DFT results

| Compound | Symmetry | System | Functional | Remark | Result | experiment |
|---|---|---|---|---|---|---|
| lead sulfide PbS | P2_1/m | at 1.5 GPa | DFT-LDA | - | volume 25.9 Å³/atom | PbS (Fm-3m) at ambient pressure: volume 26.06 Å³/atom (250 K, diffraction) |
| cesium lithium palladium hydride CsLiPdH2 | I4mm | - | HSE | - | calculated band gap 0.54 eV | - |
| intermetallic FeCu2Sn4 | I4/mmm | - | DFT-LDA | doubtful: it includes the strain energy of another functional's geometry | formation energy 0.28 eV/atom | - |
| KNa2POS3 | Cm | at 0.5 GPa | r²SCAN | - | longest distance from P to its first shell of neighbours 1.531 Å; change in volume -1.996 % | - |
| BaFe2Si2N | I4/mmm | - | HSE | doubtful | formation energy -0.38 eV/atom | - |
| GeSi2 | Imma | +1% [010] uniaxial strain | GGA-PBEsol | - | volume 21.0 Å³/atom | - |
| mercury gallium lead chloride HgGa2PbCl4 | C2/m | - | r²SCAN | - | volume 28.1 Å³/atom | - |
| Ga2Al2N3P | Cm | - | HSE03+SOC | - | calculated band gap 0.40 eV | - |
| L12 MnNi3 | - | - | rSCAN | - | magnetic moment 1.38 μB/atom | saturation moment per atom 1.02 μB (Cu3Au type (L1_2)) |
| InGaPSb | Pmm2 | (100) in-plane biaxial strain of +2% | GGA-PBEsol | - | lowest optical phonon at the zone centre (negative if imaginary) 54.86 cm⁻¹; mean lattice thermal conductivity at 300 K 14.53 W/(m K); mean lattice thermal conductivity at 300 K with a single isotope of each element 14.73 W/(m K) | - |
| cesium sodium niobium selenide Cs2NaNbSe4 | I-42m | - | HSE | - | volume 36.2 Å³/atom | - |
| Pd5Sn | C2/m | +3% biaxial strain in the (010) plane, other dimensions held | r²SCAN | - | lowest optical phonon at the zone centre (negative if imaginary) 82.97 cm⁻¹ | - |
| intermetallic ScPtCo4 | F-43m | - | GGA-PBEsol | - | magnetic moment 1.05 μB/atom | - |
| Hf4PtS6Se4 | P3m1 | - | r2SCAN+D3(BJ)-ATM | - | hole mass (harmonic mean over directions) 0.350 m_e | - |
| stannite Cu2CdSiTe4 | I-42m | +3% biaxial strain in the (110) plane | r2SCAN+D3(BJ)-ATM | - | volume 28.7 Å³/atom | - |
| cesium palladium hydride Cs2PdH4 | I4/mmm | - | HSE | - | formation energy -0.36 eV/atom | - |